PBE+D3 predicts that a sheet of SnS2 (+1% biaxial strain in its plane) has an IP of 6.88 eV.
SevenNet-l3i5 (machine-learned potential) predicts that Cs3Bi (Fm-3m) (keeping the Rb3Bi lattice) has a compression modulus of 13 GPa.
HSE06@PBE predicts that SiH (P-3m1) (-1% biaxial strain in the (0001) plane) has a calculated bandgap of 2.69 eV.
MACE-MPA-0 (machine-learned potential) gives perovskite-type GdRh3B (uniaxially strained by -1.2% along [001]) an E(ε) − E(0) of 1.559 meV atom⁻¹ and a uniaxial stress σ (positive in tension) of -2.779 GPa.
PET-OMat-S (machine-learned potential) gives Li2Pb (Fd-3m) (on the lattice of Ga2Pb) (remark: without LO-TO splitting) a highest Γ-point phonon frequency of 389 1/cm.
DFT-r2SCAN predicts that Sc2YInO6 (R3) (+1% (0001) biaxial strain) (remark: doubtful) has a hole effective mass (harmonic mean over directions) of 1.423 m₀.
DFT-PBE predicts that rhombohedral LaAlO3 (R-3c) (under biaxial strain of +1.6% in the (0001) plane, other dimensions fixed) has an E(ε) − E(0) of 7.323 meV atom⁻¹ and a mean biaxial stress (tension positive) of 6.753 GPa.
DFT-PBEsol predicts that InAlPAs (Pm) has a calculated lowest direct bandgap of 0.954 eV.
DFT-PBEsol predicts that ScInO3 (R3c) has a minimum optical phonon frequency ω_min at the Γ point (imaginary modes negative) of 139.2 1/cm.
SevenNet-0 (machine-learned potential) predicts that CoO (P42/mmc) has a minimum optical phonon frequency ω_min at the Γ point (imaginary modes negative) of 98.24 1/cm.
DFT-PBE predicts that spinel FeCr2S4 (Fd-3m) (-1% biaxial strain in the (001) plane) (remark: not the ground state) has a largest local magnetic moment (spin contribution) of 3.105 Bohr magnetons, an E(ε) − E(0) of 1.538 meV atom⁻¹ and a mean biaxial stress (tension positive) of -1.225 GPa. As measured, unstrained FeCr2S4 (Fd-3m) has an ordered moment of 4.2 μB (powder, for Fe, neutron diffraction).
optB88-vdW predicts that InGaAl3As5 (R3m) (+1.5% (0001) biaxial strain) has a calculated bandgap of 0.16 eV.
HSE06@PBE gives Be2ZnCdO4 (Pm) (-1.5% uniaxial strain along [100], other dimensions held) a calculated lowest direct bandgap of 3.119 eV.
DFT (LDA) gives LiTiC2O6 (R32) (remark: doubtful: it includes the strain energy of another functional's geometry) a ΔHf of -2.12 eV per atom.
DFT-PBE predicts that a two-dimensional (2D) nanosheet of Sb2Te3 (+3% equibiaxial in-plane strain) has a calculated bandgap of 0.42 eV.
DFT-HSE06 gives ScZn2Te3Cl (P-6m2) a calculated lowest direct bandgap of 1.200 eV.